DFT results

Sc<sub>2</sub>MnS<sub>4</sub>Cl<sub>2</sub> in I4/mmm (+2.25% shear deformation between [110] and [001]) was studied in r2SCAN+rVV10, where its magnetization M equals 0.33 μB per atom.

Within PBE, MnCoP in Pnma is found to have a magnetization M of 0.99 μB per atom. Experimentally, MnCoP (Pnma) has a saturation moment per atom of 1 μB (approximate).

Within PBEsol, FeNiSbBr in P3m1 is found to have a magnetization M of 0.51 μB per atom.

Within PBEsol, spinel CdCr<sub>2</sub>S<sub>4</sub> in Fd-3m (+1% (001) biaxial strain) is found to have a magnetization M of 0.86 μB per atom. In experiments on unstrained CdCr2S4 (Fd-3m), the saturation moment per atom is 0.8571 μB.

Mn<sub>3</sub>AlC in Pm-3m (under 10 GPa) was studied in PBE, where its magnetization M equals 0.77 μB per atom. In experiments on Mn3AlC (cubic perovskite, Pm-3m) at ambient pressure, the saturation moment per atom is 0.75 μB.

Within r2SCAN, Na<sub>2</sub>CoO<sub>2</sub>F in P-3m1 is found to have a magnetization M of 0.00 μB per atom.

Within r2SCAN, CrO<sub>2</sub> in Pnma (AFM, alternating (010) planes) is found to have a magnetization M of 0.00 μB per atom. Experimentally, CrO2 (tetragonal, P42/mnm) has a saturation moment per atom of 0.667 μB (low temperature).

Within r2SCAN, perovskite RbMnF<sub>3</sub> (ε_[110] = +3%, uniaxial) is found to have a magnetization M of 0.00 μB per atom.

MnB2 in P6/mmm (-3.6% biaxial strain in the (11-20) plane) was studied in PBE (remark: not the ground state), where its magnetization M equals 0.56 μB per atom. Measurements on unstrained MnB2 (AlB2 type, P6/mmm) find a saturation moment per atom of 0.0833 μB (bulk magnetic measurements).

Within PBEsol, CoNiAl<sub>2</sub> in Pmn2<sub>1</sub> (fixed CoNiSi<sub>2</sub> cell) is found to have a magnetization M of 0.07 μB per atom.

B2 AuMn in Pm-3m was studied in r2SCAN (remark: not the ground state), where its magnetization M equals 2.17 μB per atom.

Pb3FeTa2O9 in Cm was studied in r2SCAN, where its magnetization M equals 0.27 μB per atom.

Within r2SCAN, CuInGaO<sub>4</sub> in R3m is found to have a magnetization M of 0.15 μB per atom.

Within LDA, BaSrFeBiO<sub>6</sub> in F-43m ((001) biaxial strain, ε<sub>∥</sub> = +3.6%, ε<sub>⊥</sub> = 0) (remark: not the ground state) is found to have a magnetization M of 0.30 μB per atom.

Within LDA, TaVS2Se2 in P3m1 (on the lattice of TaReS2Se2) is found to have a magnetization M of 0.13 μB per atom.

Ni2Cu in P-3m1 was studied in PW91, where its magnetization M equals 0.30 μB per atom.